Calculated properties

With rev-vdW-DF2, we obtain for ordered W0.25Mo0.75Te2 in Pmm2 (+2% axial strain along [100] at fixed cross-section) a hole conductivity effective mass (directional harmonic mean) of 1.404 mₑ and a σ (uniaxial, tension positive) of 2.334 GPa.

With DFT-PBE, we obtain for LaY in P3m1 (remark: doubtful) an avg. Fermi velocity vF of 2.221 10⁵ m/s.

With DFT-PBE, we obtain for Mg2Cd2S3Se in Cmmm (+1% biaxial strain in the (010) plane) a lowest zone-center optical phonon frequency (negative if imaginary) of -55.98 cm^-1.

With DFT-PBEsol, we obtain for MgZn2Se3 in Imm2 (+4.5% uniaxial deformation along [001]) an effective mass of electrons of 0.12 mₑ.

Calculations on Ge3Si3N8 in P-6 (-2.25% biaxial strain in the (0001) plane) with DFT-PBEsol yield an a-axis length of 7.686 Å, a unit-cell parameter c of 3.039 Å, a density of 4.423 g/cc, an average nearest-neighbor distance of 1.753 Å, a shortest Ge–neighbor distance in the first coordination shell of 1.817 Å and a distance from Ge to its farthest first-shell neighbor of 1.846 Å.

As measured, AlSb (F-43m) has a volume of 28.86 Å³/atom (diffraction). With DFT-PBEsol, we obtain for AlSb a volume of 29.1 Å³ per atom.

Calculations on ZnSiN2 in R3m (under biaxial strain of +2.4% in the (0001) plane) with DFT-PBEsol yield an a-axis length of 3.132 Å, a unit-cell parameter c of 15.30 Å, a density of 4.655 g/cc, an average nearest-neighbor distance of 1.795 Å, a shortest Zn–neighbor distance in the first coordination shell of 1.948 Å and a distance from Zn to its farthest first-shell neighbor of 2.101 Å.

Calculations on NaAlSi in P4/nmm (+1.5% axial strain along [001] at fixed cross-section) with DFT-PBEsol yield a lowest zone-center optical phonon frequency (negative if imaginary) of 105.1 cm^-1.

Calculations on Na3SbS3 in R3c (at 4 GPa) with PET-OMat-S (machine-learned potential) yield a volume of 20.7 Å³ per atom.

With DFT-PBE, we obtain for CaEuAl8 in Cmmm (on the lattice of SrEuAl8) a largest local spin magnetic moment μ_spin of 6.551 Bohr magnetons.

Calculations on MgHg2SeTe2 in P3m1 (constrained to the MgCd2SeTe2 lattice) with DFT-PBE yield an average nearest-neighbor distance of 2.732 Å and an average of the 4 shortest interatomic distances from the Hg site of 2.811 Å.

Calculations on TaZn2 in Fd-3m (+1% uniaxial strain along [111], other dimensions held) with DFT-PBE yield a N(EF) of 0.398 states/eV per atom, an elastic strain energy of 1.018 meV/atom and a σ (uniaxial, tension positive) of 2.687 GPa.

With PBE+D3(BJ), we obtain for Cd3Hg2S2Te3 in Cm (+3% biaxial strain in the (001) plane, other dimensions held) an elastic strain energy of 15.53 meV/atom and an average in-plane stress (tensile positive) of 2.486 GPa.

With PET-OMAD-S+D3(BJ) (machine-learned potential), we obtain for WSSe in P-6m2 (P-6m2 order with 35% unlike pairs) a formation energy from the elements of -0.79 eV/atom.

With DFT (LDA), we obtain for Ti3Pt2CuAl6 in Imm2 (under biaxial strain of +2% in the (010) plane) an a-axis length of 3.918 Å, a lattice parameter b of 3.831 Å, a unit-cell parameter c of 23.74 Å, a density of 7.075 g/cc, an average nearest-neighbor distance of 2.669 Å and a shortest Pt–neighbor distance in the first coordination shell of 2.597 Å.

With DFT-PBEsol, we obtain for Sn5C3 in Cm a volume of 20.0 Å³ per atom.

With DFT-r2SCAN, we obtain for Ga3AsSb2 in I-4m2 (+2.4% axial strain along [001] at fixed cross-section) an elastic strain energy of 4.177 meV/atom and a σ (uniaxial, tension positive) of 2.167 GPa.

Experiment gives Au2Al (phase not stated) a formation enthalpy of -0.361 eV/atom (298 K). Calculations on MoSi2-type Au2Al in I4/mmm with DFT-PBEsol yield a formation energy from the elements of -0.36 eV/atom.

Calculations on PbSi5C6 in P3m1 (+1.6% biaxial strain in the (10-10) plane, other dimensions held) with GFN1-xTB (tight binding) yield a calculated minimum direct band gap of 2.197 eV.

With DFT-PBE, we obtain for Ru2Co2CuAl3 in P2/m a formation energy from the elements of -0.35 eV/atom.

Calculations on ordered In1.5Ga0.5S3 in R3 (under biaxial strain of +1.5% in the (0001) plane) with HSEsol yield a calculated minimum direct band gap of 1.320 eV.

Calculations on Sr2TiSnO6 in P4/mmm (under 4 GPa) with vdW-DF-C09 yield an effective mass of electrons of 0.63 mₑ.

Calculations on CaCu5-type LaCu5 in P6/mmm with DFT-PBE (remark: doubtful) yield a N(E) within ~0.2 eV of EF of 0.665 states/eV per atom.

With DFT-PBEsol, we obtain for ordered Hf0.5Zr0.5O2 in P2_1 (under biaxial strain of -1.2% in the (001) plane) an elastic strain energy of 4.610 meV/atom and an average in-plane stress (tensile positive) of -5.165 GPa.

With MACE-MPA-0 (machine-learned potential), we obtain for Ge2SiC in Cm a volume of 16.2 Å³ per atom.

Calculations on Mn2SeTe in P3m1 with DFT-HSE06 (remark: not the ground state) yield a magnetic moment of 2.50 μB/atom.

With DFT-PBEsol, we obtain for a sheet of MoO3 a conduction band minimum below the vacuum level of 6.63 eV.

With SevenNet-l3i5 (machine-learned potential), we obtain for Ca4PSbO in I4mm a volume of 24.2 Å³ per atom.

With DFT-PBEsol, we obtain for Ni4B3 in Pnma (+1.6% biaxial strain in the (010) plane) a N(E) within ~0.4 eV of EF of 0.333 states/eV per atom, an elastic strain energy of 4.160 meV/atom and an average in-plane stress (tensile positive) of 5.205 GPa.

Calculations on Si7C3Ge4 in Imm2 with DFT-PBEsol yield a volume of 15.8 Å³ per atom.

Calculations on PbMnTi2O6 in P4/mmm with DFT-PBEsol yield a formation energy from the elements of -2.21 eV/atom.

With DFT-PBEsol, we obtain for Pr3InO in Pm-3m a N(E) within ~0.2 eV of EF of 5.093 states/eV per atom, a degree of spin polarisation around EF of 88.83 % and a largest local spin magnetic moment μ_spin of 2.064 Bohr magnetons.